With r²SCAN, we obtain for Y6IrS12 (space group R-3) a crystal density of 4.221 g cm⁻³, an average nearest-neighbour interatomic distance of 2.566 Å, an a-axis length of 11.66 Å and a c-axis length of 11.12 Å.
Calculations on orthorhombic CdAlMg6Ca8 (space group No. 65) with r²SCAN yield a crystal density of 2.101 g cm⁻³, an average nearest-neighbour interatomic distance of 3.354 Å, an a-axis length of 7.750 Å, a unit-cell parameter b of 15.72 Å, a c-axis length of 7.858 Å and an avg. NN distance at the Mg site (8 neighbors) of 3.402 Å.
With r²SCAN, we obtain for triclinic Al8Ni2Co (space group No. 2) a crystal density of 3.983 g cm⁻³, an average nearest-neighbour interatomic distance of 2.382 Å, an a-axis length of 3.964 Å, a unit-cell parameter b of 6.236 Å, a c-axis length of 7.247 Å and an Al-site bond distance averaged over the first neighbor shell of 2.472 Å.
With PBEsol, we obtain for tetragonal Pd2RuV (space group No. 123) a crystal density of 11.07 g cm⁻³, an average nearest-neighbour interatomic distance of 2.637 Å, an a-axis length of 3.730 Å, a c-axis length of 3.935 Å and an avg. NN distance at the Pd site (12 neighbors) of 2.686 Å.
Experiment gives PbWO4 (I41/a) a density of 8.28 g/cm³ (tetragonal) and a = 5.459, c = 12.042 Å (scheelite, single crystal, x-ray diffraction). Calculations on scheelite-type PbWO4 (space group I41/a) with PBEsol yield a crystal density of 8.499 g cm⁻³, an average nearest-neighbour interatomic distance of 1.932 Å, an a-axis length of 5.465 Å, a c-axis length of 11.91 Å and an avg. NN distance at the Pb site (8 neighbors) of 2.605 Å.
With r²SCAN, we obtain for rhombohedral Pb2ZnPtO6 (space group No. 146) a crystal density of 9.955 g cm⁻³, an average nearest-neighbour interatomic distance of 2.086 Å, an a-axis length of 5.595 Å, a c-axis length of 14.23 Å and an avg. NN distance at the Zn site (6 neighbors) of 2.150 Å.
Calculations on V4WC4P (space group R-3m) with r²SCAN yield a crystal density of 7.619 g cm⁻³, an average nearest-neighbour interatomic distance of 2.112 Å, an a-axis length of 3.001 Å, a c-axis length of 39.11 Å and an avg. NN distance at the P site (6 neighbors) of 2.518 Å.
Measurements on ZnGeAs2 (chalcopyrite, I-42d) find a density of 5.32 g/cm³. Calculations on rhombohedral ZnGeAs2 (space group No. 160) with r²SCAN yield a crystal density of 5.245 g cm⁻³, an average nearest-neighbour interatomic distance of 2.421 Å, an a-axis length of 4.021 Å, a c-axis length of 19.53 Å and an avg. NN distance at the As site (4 neighbors) of 2.463 Å.
Calculations on monoclinic ordered Ba0.5Ca1.5ZnNAs (space group No. 6) with HSE06 yield a crystal density of 4.371 g cm⁻³, an average nearest-neighbour interatomic distance of 2.246 Å, an a-axis length of 6.861 Å, a unit-cell parameter b of 3.942 Å, a c-axis length of 8.340 Å and an interaxial angle β in the conventional cell of 107.5 degrees.
With HSE06, we obtain for orthorhombic PdK2F3I (space group No. 38) a crystal density of 3.909 g cm⁻³, an average nearest-neighbour interatomic distance of 2.294 Å, an a-axis length of 3.837 Å, a unit-cell parameter b of 10.38 Å, a c-axis length of 7.860 Å and an avg. NN distance at the K site (6 neighbors) of 2.866 Å.
Calculations on orthorhombic AuIrLaCa (space group No. 38) with PBEsol yield a crystal density of 9.953 g cm⁻³, an average nearest-neighbour interatomic distance of 2.894 Å, an a-axis length of 4.193 Å, a unit-cell parameter b of 3.985 Å, a c-axis length of 11.35 Å and an avg. NN distance at the Au site (2 neighbors) of 2.821 Å.
Calculations on trigonal FeMnCsCl6 (space group No. 162) with r²SCAN yield a crystal density of 2.738 g cm⁻³, an average nearest-neighbour interatomic distance of 2.552 Å, an a-axis length of 6.380 Å and a c-axis length of 15.70 Å.
Calculations on rhombohedral ordered Sn0.5Ge0.5Sc2Te4 (space group No. 160) with HSE06 yield a crystal density of 4.973 g cm⁻³, an average nearest-neighbour interatomic distance of 2.839 Å, an a-axis length of 8.504 Å, a c-axis length of 22.26 Å and an avg. NN distance at the Te site (4 neighbors) of 2.948 Å.
With r²SCAN, we obtain for orthorhombic Ni4Y3Si4 (space group No. 71) a crystal density of 5.833 g cm⁻³, an average nearest-neighbour interatomic distance of 2.547 Å, an a-axis length of 4.020 Å, a unit-cell parameter b of 6.557 Å, a c-axis length of 13.26 Å and a Si-site bond distance averaged over the first neighbor shell of 2.628 Å.
Calculations on tetragonal Fe2NbMn3 (space group No. 123) with r²SCAN yield a crystal density of 7.357 g cm⁻³, an average nearest-neighbour interatomic distance of 2.614 Å, an a-axis length of 3.142 Å, a c-axis length of 8.448 Å and a Mn-site bond distance averaged over the first neighbor shell of 2.600 Å.
With r²SCAN, we obtain for WIn2OF5 (space group I4mm) a crystal density of 5.234 g cm⁻³, an average nearest-neighbour interatomic distance of 2.110 Å, an a-axis length of 5.964 Å, a c-axis length of 9.356 Å and an avg. NN distance at the In site (12 neighbors) of 3.127 Å.
With r²SCAN, we obtain for monoclinic BiPt2PdTe (space group No. 11) a crystal density of 12.80 g cm⁻³, an average nearest-neighbour interatomic distance of 2.695 Å, an a-axis length of 6.803 Å, a unit-cell parameter b of 3.883 Å, a c-axis length of 8.183 Å and an interaxial angle β in the conventional cell of 91.27 degrees.
Calculations on tetragonal RhFeNd2O6 (space group No. 123) with PBEsol yield a crystal density of 7.923 g cm⁻³, an average nearest-neighbour interatomic distance of 2.062 Å, an a-axis length of 3.869 Å, a c-axis length of 7.606 Å and an avg. NN distance at the Rh site (6 neighbors) of 1.939 Å.
Calculations on monoclinic C12H16CdN2Se8 (space group No. 12) with r2SCAN+D3(BJ) yield a crystal density of 2.653 g cm⁻³, an average nearest-neighbour interatomic distance of 1.367 Å, an a-axis length of 17.46 Å, a unit-cell parameter b of 8.095 Å, a c-axis length of 9.626 Å and an interaxial angle β in the conventional cell of 120.9 degrees.
Measurements on CdCu2GeTe4 (stannite, I-42m) find a density of 6.12 g/cm³ (300 K, X-ray). With r²SCAN, we obtain for orthorhombic CdCu2GeTe4 (space group No. 40) a crystal density of 5.889 g cm⁻³, an average nearest-neighbour interatomic distance of 2.595 Å, an a-axis length of 8.786 Å, a unit-cell parameter b of 8.676 Å and a c-axis length of 12.17 Å.
Calculations on orthorhombic SnCd2PbSe4 (space group No. 69) with r²SCAN yield a crystal density of 7.005 g cm⁻³, an average nearest-neighbour interatomic distance of 2.883 Å, an a-axis length of 8.358 Å, a unit-cell parameter b of 11.79 Å and a c-axis length of 16.67 Å.
Calculations on LiHgBi (space group Cmcm) with r2SCAN+rVV10 yield a crystal density of 9.884 g cm⁻³, an average nearest-neighbour interatomic distance of 2.928 Å, an a-axis length of 3.161 Å, a unit-cell parameter b of 19.13 Å, a c-axis length of 4.628 Å and an avg. NN distance at the Hg site (10 neighbors) of 2.971 Å.
Calculations on orthorhombic Co2InAsP (space group No. 42) with PBEsol yield a crystal density of 7.781 g cm⁻³, an average nearest-neighbour interatomic distance of 2.376 Å, an a-axis length of 5.449 Å, a unit-cell parameter b of 5.946 Å, a c-axis length of 8.920 Å and an avg. NN distance at the In site (16 neighbors) of 3.048 Å.
With rVV10, we obtain for trigonal VTiS4 (space group No. 164) a crystal density of 3.365 g cm⁻³, an average nearest-neighbour interatomic distance of 2.413 Å, an a-axis length of 3.363 Å, a c-axis length of 11.44 Å and an avg. NN distance at the Ti site (6 neighbors) of 2.427 Å.
With PBEsol, we obtain for cubic CoCa2PO6 (space group No. 225) a crystal density of 4.498 g cm⁻³, an average nearest-neighbour interatomic distance of 1.906 Å, an a-axis length of 7.324 Å and an avg. NN distance at the Ca site (12 neighbors) of 2.593 Å.
Calculations on orthorhombic Cr3Sr2O3S2 (space group No. 55) with PBEsol yield a crystal density of 4.988 g cm⁻³, an average nearest-neighbour interatomic distance of 2.250 Å, an a-axis length of 7.398 Å, a unit-cell parameter b of 9.956 Å, a c-axis length of 4.008 Å and a Cr-site bond distance averaged over the first neighbor shell of 2.004 Å.
Calculations on monoclinic C8H4I2O2 (space group No. 15) with r2SCAN+D3(BJ) yield a crystal density of 2.729 g cm⁻³, an average nearest-neighbour interatomic distance of 1.307 Å, an a-axis length of 17.91 Å, a unit-cell parameter b of 4.156 Å, a c-axis length of 13.88 Å and an interaxial angle β in the conventional cell of 114.6 degrees.
Calculations on tetragonal PtPdCdGe2 (space group No. 119) with r²SCAN yield a crystal density of 10.10 g cm⁻³, an average nearest-neighbour interatomic distance of 2.602 Å, an a-axis length of 4.450 Å, a c-axis length of 9.289 Å and an avg. NN distance at the Cd site (16 neighbors) of 3.293 Å.
With r²SCAN, we obtain for tetragonal Pt6ZrY (space group No. 123) a crystal density of 16.78 g cm⁻³, an average nearest-neighbour interatomic distance of 2.833 Å, an a-axis length of 4.060 Å, a c-axis length of 8.111 Å and an avg. NN distance at the Zr site (12 neighbors) of 2.837 Å.
Experiment gives unstrained BeS (cubic, F-43m) a density of 2.36 g/cm³ (298 K). With HSE06, we obtain for zinc-blende BeS (space group F-43m) (-1% biaxial strain in the (001) plane) a crystal density of 2.420 g cm⁻³, an average nearest-neighbour interatomic distance of 2.092 Å, a distance from sulfur to the closest atom in its first coordination shell of 2.092 Å, a maximum distance from S to its first-shell neighbors of 2.092 Å and a strain perpendicular to the (001) plane of 0.761 %.
With PBEsol, we obtain for orthorhombic Bi2La (space group No. 62) a crystal density of 9.997 g cm⁻³, an average nearest-neighbour interatomic distance of 3.295 Å, an a-axis length of 6.925 Å, a unit-cell parameter b of 4.824 Å, a c-axis length of 11.07 Å and a minimum distance from Bi to any other atom of 3.289 Å.
Calculations on monoclinic Bi2CaIn4 (space group No. 12) with PBEsol yield a crystal density of 7.761 g cm⁻³, an average nearest-neighbour interatomic distance of 3.166 Å, an a-axis length of 8.828 Å, a unit-cell parameter b of 5.882 Å, a c-axis length of 8.616 Å and an interaxial angle β in the conventional cell of 118.7 degrees.